DFT results

Crystal, Symmetry, System, Functional, Remark, Result, experimental value
F2 Mn1 O5 P2, C2, -, PBEsol+U+V (U and V by linear response), -, maximum local magnetic moment (PBEsol+U+V) 4.10 μ_B, -
Co1 F6 Fe1, P21, -, r²SCAN+U, -, magnetic moment per atom 0.00 μB per atom, -
B3 Ca5 N5 Ni2, P4mm, -, PBE, -, formation energy from the elements -0.94 eV per atom, -
CmCuPO, P4/nmm, -, r2SCAN, -, shear modulus G 46.5 GPa; modulus of elasticity 120 GPa, -
MgZn2-type YbOs2, -, spin-restricted, r2SCAN, -, formation energy from the elements -0.22 eV per atom, -
Al2 As1 O6 Tl1, P-3, -, r²SCAN+rVV10, -, ρ_calc 5.89 g/cm^3; E_coh 5.22 eV per atom, -
Hf2 Ni1 P2, P63/mmc, -, r2SCAN, -, bulk modulus B 178 GPa, -
F7 Tl1 V2, P-1, -, r²SCAN+rVV10, -, average volume per atom 13.9 A^3/atom, -
Pb1 Sn3, P-6m2, -, PBEsol, -, formation energy from the elements 0.11 eV per atom, -
Be2 Mg1 P2, P-3m1, -, AFQMC on the volume (against r²SCAN), -, ΔV/V (AFQMC − DFT) -0.2 %, -
FeGeO3 clinopyroxene, C2/c, -, r²SCAN+U, -, calculated minimum direct band gap 1.22 eV, -
monoclinic AlNbO4, C2/m, -, HSE06, -, calculated band-gap energy 5.12 eV, -
K1 Pr1 Se4 Si1, P21, -, r2SCAN, -, formation energy from the elements -1.46 eV per atom, -
Bi1 Cs2 Sb1 Se4, P21, -, r²SCAN+rVV10, -, first-step mass loss due to Se release 8.7 %, -
Cs2NiI4, I4/mmm, -, "r²SCAN+rVV10 fit to orders, mean field", -, mean-field T_N from exchange constants fitted to magnetic orderings 792 K, -
Ag1 Cs2 Sb1, Cmcm, -, PBE, -, ρ_calc 4.69 g/cm^3; E_coh 2.06 eV per atom, -
S6 Sn1 Te2, P-31m, -, PBE, -, ρ_calc 3.64 g/cm^3; energy relative to competing phases 63 meV per atom; E_coh 2.99 eV per atom, -
CsCl-type thallous chloride, -, -, HSE06, -, calculated band-gap energy 2.73 eV, band gap 3.2 eV (cubic)
C16 Cl6 Pd1 Rb4, Cm, -, r²SCAN+rVV10, -, calculated band gap volume deformation potential 1.07 eV; band gap pressure coefficient -47.4 meV per GPa, -
Au1 Li1 O2, C2/m, -, HSE06, -, calculated band-gap energy 3.00 eV, -
S3 Si1 Tl2, P-1, -, rev-vdW-DF2, -, magnetic moment per atom 0.00 μB per atom, -
EuScF6, Fm-3m, -, r2SCAN, the magnetic order is undecided, maximum atomic magnetic moment μ_max 5.87 μ_B; net magnetization 0.46 T; energy change from FM to the most stable non-FM ordering 0.0 meV per magnetic atom, -
monoclinic zirconium oxide, -, -, r²SCAN+rVV10, -, ρ_calc 5.84 g/cm^3; energy relative to competing phases -375 meV per atom; E_coh 7.69 eV per atom, "density 5.89 g/cm³ (baddeleyite), cohesive energy 7.63 eV per atom (monoclinic, atomization enthalpy at 298 K, thermochemical cycle)"
BaZn2P2, P-3m1, -, r²SCAN+rVV10, -, magnetic moment per atom 0.00 μB per atom, -
Co2 P1 Sc1, Fm-3m, -, r²SCAN+rVV10, -, average volume per atom 12.1 A^3/atom, -
δ-AuSn, -, -, r²SCAN+rVV10, -, average volume per atom 22.6 A^3/atom, volume 22.35 Å³/atom (diffraction)
Zr4As3, I-43d, -, r2SCAN, -, magnetic moment per atom 0.00 μB per atom, -
Cr1 La2 N6 Re1, Fm-3m, -, r2SCAN, -, average volume per atom 11.7 A^3/atom, -
SrP2O6, C2, -, evGW0, -, calculated band-gap energy 9.11 eV, SrP2O6 (amorphous): optical gap 6.8 eV (VUV transmission edge)
Ge2 In4 Mg1 Mn6, Amm2, -, r2SCAN, -, formation energy from the elements -0.08 eV per atom, -
Al1 Si1 Te3, P-31m, -, r²SCAN+rVV10, -, calculated band-gap energy 1.39 eV, -
Gd1 Ni1 Si2, Cmcm, -, r2SCAN, -, formation energy from the elements -0.85 eV per atom, -